LC-ωPBE predicts that Ge2SnS2Te (P3m1, trigonal) has a calculated min. direct gap of 3.895 eV. LDA gives C20H17ClN2O4 (P1, triclinic) (pressure: 4.5 GPa) (remark: doubtful) an electron effective mass m* of 4.58 m_e. evGW0@r2SCAN predicts that MgAgAlSe3 (Cm, monoclinic) (-3% [010] uniaxial strain, lateral dimensions fixed) has a calculated min. direct gap of 2.460 eV. HSE06+BSE predicts that CH4N2Se (Pmc21, orthorhombic) has a binding energy E_b of the lowest-energy direct exciton of 1.241 eV, an energy of the first bright exciton of 3.240 eV and an index of refraction n at a wavelength of 589 nm accounting for electron-hole attraction of 2.023. PBEsol gives L12 CoPt3 (+2% equibiaxial strain in (110)) a net magnetization of 0.76 Bohr magnetons per atom. As measured, unstrained Co0.25Pt0.75 (Pm-3m) has a saturation moment per atom of 0.7 μB. r2SCAN gives Nb2Al (I4/mmm, tetragonal) (in the Nb2In lattice) a compression modulus of 95 GPa. PBEsol gives NaMgSb (P4/nmm, tetragonal) ([110] axis strained uniaxially by -2%) a volume per atom of 26.8 Å³ per atom. Experimentally, unstrained NaMgSb (P4/nmm) has a volume of 27.57 Å³/atom (diffraction). PBEsol gives MnFe4Ni15 (P4/mmm, tetragonal) a volume per atom of 10.7 Å³ per atom.